DFT results

The (010) surface of GeSi2C2Sn (Cm) (7.0 Å film) was studied in PET-OMat-S (machine-learned potential), where its surface formation energy equals 1.17 J m⁻².
The (11-20) surface of PbGeCSi (P3m1) (3.8 Å film) was studied in optB88-vdW (remark: doubtful: it includes the strain energy of another functional's geometry), where its surface formation energy equals 0.81 J m⁻².
Al<sub>Si</sub> in ZnSiN<sub>2</sub> (R3m, no. 160) (under -1.6% of biaxial strain in the (0001) plane (on the ordered crystal's own axes), 1 in 7) was studied in PET-MAD-S 1.6 (machine-learned potential), where its ΔE<sub>sub</sub> equals -0.57 eV.
Within GGA-PBE, the (010) surface of W2Mo (Fmmm) (8.9 Å film) is found to have a work function Φ of 4.75 eV.
TiAl (10-10) (P-3m1, no. 164) (7.7 Å film) was studied in GGA-PBEsol (remark: doubtful: it includes the strain energy of another functional's geometry), where its surface formation energy equals 1.64 J m⁻².
Within HSE03, Hg<sub>Al</sub> in MgInAlO<sub>4</sub> (R3m, no. 160) (1 in 4) (remark: doubtful) is found to have a net magnetic moment of the simulation cell (spin only) of 1 Bohr magnetons.
TiNbGe<sub>2</sub> (0 1 0) (Cmmm, no. 65) (7.0 Å film) was studied in PW91, where its work function Φ equals 3.99 eV.
Within SCAN, YLuTa<sub>2</sub>O<sub>8</sub> (C2, no. 5) is found to have a calculated band gap of 4.43 eV.
Within RPBE, HfTeS<sub>2</sub> (P2<sub>1</sub>/m, no. 11) (remark: doubtful: it includes the strain energy of another functional's geometry) is found to have a formation enthalpy of -0.93 eV per atom.
Within GGA-PBE, MgZnO<sub>2</sub> (11-20) (R-3m, no. 166) (9.0 Å film) (remark: doubtful: it includes the strain energy of another functional's geometry) is found to have a surface formation energy of 1.66 J m⁻².
A (010)-oriented slab of WMoSi<sub>4</sub> (about 8 Å thick ({001} on the underlying tetragonal axes)) was studied in PW91, where its work function Φ equals 4.45 eV.
Ta substituting for Ru in marcasite-type RuTe2 (Pnnm) (1 in 8) was studied in GGA-PBE (remark: doubtful), where its net magnetic moment of the simulation cell (spin only) equals 0.211 Bohr magnetons and its maximum site-projected spin moment equals 0.055 Bohr magnetons.
Within GGA-PBE, La<sub>2</sub>YLuO<sub>6</sub> (11-20) (P3m1, no. 156) (5.7 Å film) (remark: doubtful: the cell's symmetry or starting geometry may have kept it from a lower structure) is found to have a mean nearest-neighbor separation of 2.197 Å, an extent of the slab's atomic coordinates along the surface normal of 4.614 Å and a minimum interatomic distance of 2.017 Å.
Within SevenNet-l3i5 (machine-learned potential), Sc<sub>2</sub>InGaO<sub>6</sub> (R3, no. 146) is found to have a compression modulus of 172 GPa.
theta-Al<sub>2</sub>O<sub>3</sub> (1 0 0) (5.8 Å film) was studied in WC (remark: doubtful: it includes the strain energy of another functional's geometry), where its surface formation energy equals 0.97 J m⁻². In experiments on Al2O3 (phase not stated), the mean surface energy is 0.905 J/m² (polycrystal).
CaLaAlO<sub>4</sub> (1 0 0) (I4mm, no. 107) (3.7 Å film) was studied in GGA-PBEsol, where its surface formation energy equals 1.12 J m⁻².
Within PBEsol+D3, Sb<sub>4</sub>Se<sub>3</sub>Te<sub>2</sub>S (Cm, no. 8) is found to have a volume per atom of 27.3 A^3/atom.
V<sub>N</sub><sup>×</sup> (site 2 of 6) in In<sub>3</sub>Ga<sub>2</sub>AlN<sub>6</sub> (P3m1, no. 156) (36-atom cell) was studied in AM05, where its calculated largest gap near E<sub>F</sub> equals 0.671 eV and its calculated energy of the lowest unoccupied state relative to the highest occupied state equals 0.000 eV.
Within HSE06@PBE, GeSiO<sub>4</sub> (0 1 0) (Cc, no. 9) (4.4 Å film) is found to have a calculated band gap of 6.07 eV.
Within GGA-PBEsol, TaSi2 (I4/mmm) is found to have a unit-cell parameter a of 3.256 Å, a c lattice constant of 8.150 Å, a crystal density of 9.117 g/cm³, a mean nearest-neighbor separation of 2.666 Å and a minimum interatomic distance of 2.659 Å. Experiment gives TaSi2 (C40, P6222) a density of 9.07 g/cm³.
A 2D slab of α-GeSe (2 layers) was studied in r²SCAN, where its calculated band gap equals 1.23 eV. In the lab, GeSe (Pnma) shows a band gap of 1.26 eV (nanostructure, 4 layers, diffuse reflectance).
Al<sub>2</sub>CoCu (1 1 0) (P4/mmm, no. 123) (6.0 Å film) was studied in r²SCAN (remark: doubtful: it includes the strain energy of another functional's geometry), where its surface formation energy equals 1.80 J m⁻².
Within r²SCAN, TiNiSi<sub>4</sub> (11-20) (R-3m, no. 166) (7.3 Å film) is found to have a work function Φ of 4.62 eV.
NaBiTe<sub>2</sub> (11-20) (R3m, no. 160) (5.2 Å film) was studied in LDA, where its CBM depth below vacuum equals 4.54 eV.